DFT (r2SCAN) predicts that rhombohedral RbHg3 (space group R-3m) has a volume of 33 Å³ per atom.
r²SCAN+rVV10 predicts that trigonal PbBi4Te7 (space group P-3m1) has a volume of 35 Å³ per atom.
r²SCAN+rVV10 predicts that tetragonal ThPaBi (space group I4/mmm) has a volume of 29 Å³ per atom.
DFT-PBE predicts that AgRuF6 (space group P42/mcm) has a volume of 15 Å³ per atom.
HSE06+D3 gives Lu2Sc5Cr3N10 (space group C2) a volume of 11 Å³ per atom.
DFT (r2SCAN) predicts that cubic VOs (space group Pm-3m) (no spin) has a volume of 14 Å³ per atom.
vdW-DF3-opt2 predicts that hexagonal NaSnN (space group P63mc) has a volume of 17 Å³ per atom. Measurements on it find a volume of 17.44 Å³/atom (220 K, diffraction).
r²SCAN+rVV10 gives monoclinic CsTl2VO4 (space group P21/m) a volume of 21 Å³ per atom.
r²SCAN+rVV10 gives monoclinic NaNi3O6 (space group Cm) a volume of 11 Å³ per atom.
DFT-PBE gives Cr6IrSi (space group Pm-3) a volume of 12 Å³ per atom.
DFT (r2SCAN) gives tetragonal PbHgF8 (space group P4/mbm) a volume of 15 Å³ per atom.
r²SCAN0 predicts that rhombohedral Cs3LaBr6 (space group R3) has a volume of 48 Å³ per atom.
DFT (r2SCAN) predicts that low-cristobalite AlPO4 (space group C2221) has a volume of 15 Å³ per atom. Measurements on AlPO4 (P3121) find a volume of 12.89 Å³/atom (diffraction).
DFT (r2SCAN) predicts that tetragonal LaAuSi (space group I-4m2) has a volume of 23 Å³ per atom.
DFT-PBE gives hexagonal Sc6NiSi2 (space group P-62m) a volume of 20 Å³ per atom.
r²SCAN+U predicts that tetragonal Ni5TiO2F10 (space group P-421m) has a volume of 11 Å³ per atom.
DFT (r2SCAN) gives K2Ag2F9 (space group Cm) a volume of 16 Å³ per atom.
DFT (r2SCAN) predicts that tetragonal LaNiIrAs2 (space group P4/nmm) has a volume of 18 Å³ per atom.
LAK gives CaMgSi (space group Pnma) a volume of 26 Å³ per atom. As measured, it has a volume of 22.68 Å³/atom (100 K, diffraction).
DFT-PBE predicts that OsCu3Al4 (space group Im-3m) has a volume of 13 Å³ per atom.
r²SCAN+U gives monoclinic Na2CrCl4 (space group C2/c) a volume of 25 Å³ per atom. In experiments on Na2CrCl4 (P21/c), the volume is 22.69 Å³/atom (diffraction).
DFT (r2SCAN) predicts that NbFe4Al5 (space group P4/nmm) has a volume of 13 Å³ per atom.
DFT (r2SCAN) predicts that tetragonal ThGeTe (space group I4/mmm) has a volume of 27 Å³ per atom.
DFT (r2SCAN) gives orthorhombic ThNiSb (space group Pnma) a volume of 23 Å³ per atom.